Computed values

With DFT (PBEsol), we obtain for galena (lead sulfide) (space group Fm-3m, cubic) an average volume per atom of 25.6 Å³ per atom. Experiment gives it a volume of 25.86 Å³/atom (120 K, diffraction).